Calculated properties

* HgCd2S3 in P-4m2, tetragonal: DFT (PBEsol) volume 24.9 Å³ per atom
* HZO (HfZrO4) in Pc, monoclinic, biaxially strained by +1% in the (001) plane: r2SCAN meta-GGA static permittivity 24.8 [measured: Hf0.5Zr0.5O2 (alloy, mixed orthorhombic/tetragonal): static permittivity = 36 (298 K, 10 nm ALD film, oxygen-rich (10 s ozone dose), 1 kHz, zero bias, small-signal capacitance)]
* GaInIr2 in P4/mmm, tetragonal: DFT-LDA (remark: doubtful: it includes the strain energy of another functional's geometry) energy of formation -0.26 eV per atom
* BiBa4AsO8 in Cmmm, orthorhombic, -1.5% uniaxial deformation along [100]: MACE-MPA-0 (machine-learned potential) lowest optical phonon at the zone centre (negative if imaginary) -48.43 cm⁻¹
* LaCuSb in P63/mmc: DFT-LDA energy of formation -0.79 eV per atom
* Co4Si in I4/m, -1% uniaxial strain along [001]: BEEF-vdW density of states within about 0.2 eV of the Fermi level 1.306 states/eV per atom, spin polarisation near the Fermi level -61.51 %, largest spin moment on one atom 1.241 μB
* AlGa2ScN4 in P-4m2, tetragonal: DFT (PBEsol) hole mass (harmonic mean over directions) 0.891 m_e, shear modulus (Hill average) 70.18 GPa, Young's modulus (Hill average) 186.1 GPa, elastic constant C11 330.0 GPa, elastic constant C12 60.33 GPa
* NbAuLi in Cmme, at 12 GPa: SG4 density of states within about 0.2 eV of the Fermi level 0.515 states/eV per atom
* PdTaGe in P-62m, hexagonal: DFT (PBEsol) density of states within about 0.2 eV of the Fermi level 0.787 states/eV per atom
* CaSr3S4 in Cmmm, orthorhombic: MACE-MPA-0 (machine-learned potential) energy of formation -2.14 eV per atom
* SnNbTi2 in Ama2, orthorhombic, in the Ti2VSn lattice: DFT (PBEsol) (remark: doubtful: the average over energy may be far from the value at the Fermi level itself, and can even change the other way) density of states within about 0.2 eV of the Fermi level 1.438 states/eV per atom
* barium peroxide (BaO2) in Cmcm, orthorhombic, -1.2% uniaxial deformation along [010]: GAM (remark: doubtful: it relaxed to a cell whose proportions differ from the given one's by over 8%; without LO-TO splitting) top optical phonon 833 cm⁻¹ [measured: unstrained BaO2 (I4/mmm): highest zone-centre phonon = 843 cm⁻¹ (powder, Raman)]
* AlInPAs in P3m1, trigonal: PBEsol on HSE06 bands + spin-orbit coupling electron mobility at 300 K (mean over directions) 1529 cm²/(V s), electron mobility at 300 K (in the basal plane) 1613 cm²/(V s), electron mobility at 300 K (along c) 1361 cm²/(V s), electron mobility at 300 K (along the stress) 1613 cm²/(V s), electron mobility at 300 K (across the stress, on average) 1487 cm²/(V s), hole mobility at 300 K (mean over directions) 188.6 cm²/(V s)
* NS2O in P-1, triclinic, under an applied pressure of 2 GPa: rVV10 lowest optical phonon at the zone centre (negative if imaginary) 42.50 cm⁻¹
* Nb3Ta3As3Sb2P in C2, monoclinic, biaxially strained by -1.5% in the (001) plane: PET-MAD-S 1.6+D3(BJ) (machine-learned potential) (remark: without LO-TO splitting) top optical phonon 351 cm⁻¹
* TiRhPt in Imm2: r2SCAN meta-GGA density 12.85 g/cm³, mean distance to the nearest neighbour 2.654 Å, lattice constant a 2.838 Å, lattice constant b 3.578 Å, lattice constant c 8.802 Å, mean distance from the Ti site to its 12 nearest neighbours 2.756 Å
* BiPtTe in Pmn21, orthorhombic, in the PtSbTe lattice: r2SCAN meta-GGA density of states within about 0.2 eV of the Fermi level 0.492 states/eV per atom
* cadmium germanium phosphide chalcopyrite, biaxially strained by -3% in the (110) plane: r2SCAN meta-GGA volume 21.6 Å³ per atom [measured: unstrained CdGeP2 (I-42d): volume = 22.15 Å³/atom (diffraction)]
* HfSnS4 in C2/c: r2SCAN+rVV10 (remark: without LO-TO splitting) top optical phonon 334 cm⁻¹
* InTi2TaB in P4/mmm, tetragonal: TM volume 16.1 Å³ per atom
* Sn2GeSi in P3m1, trigonal: BEEF-vdW volume 29.5 Å³ per atom
* InZrMg2 in P4/mmm, tetragonal: r2SCAN+SOC energy of formation -0.27 eV per atom
* K3FrI4 in Cmmm, orthorhombic: DFT (PBEsol) hole mass (harmonic mean over directions) 1.077 m_e, shear modulus (Hill average) 5.39 GPa, Young's modulus (Hill average) 13.96 GPa, Poisson's ratio (Hill average) 0.296, longitudinal speed of sound in a polycrystal 2.231 km/s
* vanadium (V) in Pm-3n, cubic: DFT (PBEsol) Poisson's ratio (Hill average) 0.417, longitudinal speed of sound in a polycrystal 6.158 km/s, transverse speed of sound in a polycrystal 2.326 km/s, elastic Debye temperature 332.3 K [measured: V (Im-3m): longitudinal speed of sound = 6.02 km/s (isotropic average of ultrasonic elastic constants of Katahara et al.), transverse speed of sound = 2775 m/s (polycrystal); V (bcc, Im-3m): Poisson's ratio = 0.36; V (cubic, Im-3m): Debye temperature = 399.19 K (0 K, from elastic constants)]